Crystal; Symmetry; Case; Functional; Remark; Result; observed
MgSc2Al; Fm-3m, No. 225; -; SG4; without LO-TO splitting; highest zone-center phonon 285 cm⁻¹; -
NbVN2; P3m1, No. 156; on the lattice of NbAlN2; HISS+SOC; -; "density of states within about 0.2 eV of the Fermi level 0.225 states/eV per atom; mean Fermi velocity 5.201 10⁵ m/s"; -
ReTiB2; Amm2, No. 38; -; DFT-r2SCAN; -; "density 10.69 g/cm³; mean distance to the nearest neighbour 2.062 Å; lattice constant a 3.042 Å; lattice constant b 3.139 Å; lattice constant c 8.317 Å; mean distance from the Ti site to its 6 nearest neighbours 2.297 Å"; -
bronze-phase titania; -; +1% uniaxial strain along [010]; TM; -; volume 12.2 Å³ per atom; unstrained TiO2 (P42/mnm): volume = 10.41 Å³/atom (diffraction)
Y4CS3; I4/mmm, No. 139; -; DFT-r2SCAN; -; formation energy -1.93 eV per atom; -
Re2MoS5Te; Cm, No. 8; -; optB86b-vdW; doubtful: it includes the strain energy of another functional's geometry; energy of mixing from Mo3S5Te and Re3S5Te in the Cm structure 6.947 meV/atom; -
TiMoC; Pmn2_1, No. 31; -; DFT-r2SCAN; doubtful; phonon-limited resistivity at 300 K 48.5 μΩ cm; -
Fr2Mn2BrCl5; Amm2, No. 38; +1.6% uniaxial strain along [100]; AM05+U; not the ground state; magnetic moment 1.00 μB per atom; -
InGaAl2B2Sb6; Cm, No. 8; -; DFT-PBEsol; -; "Vickers hardness (empirical estimate) 4.717 GPa; longitudinal speed of sound in a polycrystal 4.365 km/s; transverse speed of sound in a polycrystal 2.436 km/s; elastic Debye temperature 272.4 K"; -
Pb4S3Se3Te2; P3m1, No. 156; -; DFT (LDA); -; calculated band gap 0.00 eV; -
TaNbRu3; Cmcm; -; HSEsol+SOC; -; volume 15.2 Å³ per atom; -
RbNa2As; Fm-3m, No. 225; -; DFT (LDA); -; lowest optical phonon at the zone centre (negative if imaginary) 83.37 cm⁻¹; -
Sr2PdZn; R3m, No. 160; -; DFT (LDA); doubtful; mean Fermi velocity 5.418 10⁵ m/s; -
Ba3Ti2S6; I4/mmm, No. 139; +1% biaxial strain in the (001) plane; DFT-HSE06; -; largest spin moment on one atom 0.834 μB; -
Mg5ZnO6; R32, No. 155; +0.5% biaxial strain in the (0001) plane; DFT-PBEsol; -; "energy relative to the unstrained cell 0.358 meV/atom; mean in-plane stress, positive in tension 1.235 GPa"; -
zirconium(IV) sulfide; R-3m, No. 166; -0.5% biaxial strain in the (0001) plane; vdW-DF-cx; -; calculated band gap 0.89 eV; unstrained ZrS2 (phase not stated): band gap = 1.68 eV (single crystal, 298 K, indirect, E perpendicular to c, optical transmission)
BeAl2Te4; I-4; -; PET-OMat-S (machine-learned potential); -; formation energy -0.43 eV per atom; -
Li2ZnIn2Se4S; Cm, No. 8; -; DFT-r2SCAN; -; volume 24.8 Å³ per atom; -
BaAg2SnS2Se2; C2, No. 5; -; PET-OMAD-S (machine-learned potential); -; lowest optical phonon at the zone centre (negative if imaginary) 37.33 cm⁻¹; -
BaGa6; P4/mmm, No. 123; -; DFT-HSE06; -; density of states within about 0.2 eV of the Fermi level 0.328 states/eV per atom; -
Hg2GeTe4; I-4, No. 82; -; optB88-vdW; -; formation energy -0.13 eV per atom; -
BaSrPb; F-43m, No. 216; -; DFT (LDA); -; lowest optical phonon at the zone centre (negative if imaginary) 81.76 cm⁻¹; -
CuIn3Sb2S2; P-4m2, No. 115; -; WC; -; density of states within about 0.2 eV of the Fermi level 0.162 states/eV per atom; -
Rb3YCl6; R-3, No. 148; -; HSE03; -; "elastic constant C33 17.37 GPa; elastic constant C44 5.42 GPa; Poisson's ratio (Hill average) 0.325; longitudinal speed of sound in a polycrystal 2.865 km/s; transverse speed of sound in a polycrystal 1.460 km/s; elastic Debye temperature 147.0 K"; -